## delta-NaAsSe2
r2SCAN+D3 results
calculated smallest direct band-gap energy Eg,dir: 1.27 eV
experiment: NaAsSe2 (Pc): band gap 1.75 eV (powder, optical absorption edge)

## W2BiSmO9 in Pnma
r2SCAN0 results
remark: 4f levels left out
calculated smallest direct band-gap energy Eg,dir: 5.62 eV

## wurtzite ZnS, structure from r2SCAN relaxation
G0W0@r2SCAN results
calculated smallest direct band-gap energy Eg,dir: 3.80 eV
experiment: band gap 3.91 eV (2H, 2 K, gap at Gamma)

## Ga5Gd3O12 in Ia-3d
vdW-DF2 results
calculated smallest direct band-gap energy Eg,dir: 2.81 eV
experiment: band gap 5.7 eV (garnet, 298 K)

## LaCsP4O12 in P21, structure from r2SCAN relaxation
LC-ωPBE results
calculated smallest direct band-gap energy Eg,dir: 12.78 eV

## Bi3O4Cl in C2/c, structure from r2SCAN relaxation
r2SCANh results
calculated smallest direct band-gap energy Eg,dir: 3.69 eV

## cubic perovskite TlMnCl3 in Pm-3m
DFT (LDA) results
calculated smallest direct band-gap energy Eg,dir: 1.71 eV

## chalcopyrite CdGeAs2, structure relaxed with r2SCAN+rVV10
HISS results
calculated smallest direct band-gap energy Eg,dir: 0.85 eV
experiment: band gap 0.53 eV (chalcopyrite, 298 K)

## KZn4(BO3)3 in P2/c
r2SCANh results
calculated smallest direct band-gap energy Eg,dir: 4.41 eV

## LiOH in P4/nmm
HSE06+D3 results
calculated smallest direct band-gap energy Eg,dir: 6.29 eV

## SnAu2K2S4 in P-1, structure relaxed with r2SCAN+rVV10
HSE06 with spin-orbit coupling results
calculated smallest direct band-gap energy Eg,dir: 2.83 eV

## rock salt YbSe, structure relaxed with r2SCAN+rVV10
HSE06 with spin-orbit coupling results
calculated smallest direct band-gap energy Eg,dir: 0.51 eV

## cubic PbCsCl3, structure relaxed with r2SCAN+rVV10
QSGW with the vertex results
calculated smallest direct band-gap energy Eg,dir: 4.06 eV

## CdBiO2Cl in P21/m, structure relaxed with r2SCAN+rVV10
G0W0@r2SCAN results
calculated smallest direct band-gap energy Eg,dir: 4.73 eV

## hexagonal LaBr3 in P63/m, on the r2SCAN+rVV10 structure
HISS results
calculated smallest direct band-gap energy Eg,dir: 5.10 eV
experiment: band gap 5.9 eV

## calcite-type CdCO3
DFT-r2SCAN results
calculated smallest direct band-gap energy Eg,dir: 4.40 eV

## In2Li2SiS6 in Cc, structure from r2SCAN relaxation
QSGW with the vertex results
calculated smallest direct band-gap energy Eg,dir: 4.14 eV
experiment: band gap 3.61 eV

## orthorhombic PdS2 in Pbca
DFT-r2SCAN results
calculated smallest direct band-gap energy Eg,dir: 1.17 eV

## chalcopyrite SnCdAs2
r2SCAN0 results
calculated smallest direct band-gap energy Eg,dir: 1.09 eV
experiment: band gap 0.26 eV (chalcopyrite, 0 K)

## lorándite TlAsS2
DFT-HSE06 results
calculated smallest direct band-gap energy Eg,dir: 2.52 eV
experiment: band gap 1.8 eV (lorandite)

## marcasite FeTe2 in Pnnm
DFT-PBE results
calculated smallest direct band-gap energy Eg,dir: 0.63 eV

## alpha-Bi2O3 in P21/c
LAK results
calculated smallest direct band-gap energy Eg,dir: 3.11 eV
experiment: Bi2O3 (β, tetragonal, P-421c): band gap 2.58 eV

## dimorphite (As4S3) in Pnma
DFT (LDA) results
calculated smallest direct band-gap energy Eg,dir: 1.52 eV

## HfB2O5 in P21/c
HSE06, corrected for spin-orbit coupling results
calculated smallest direct band-gap energy Eg,dir: 6.44 eV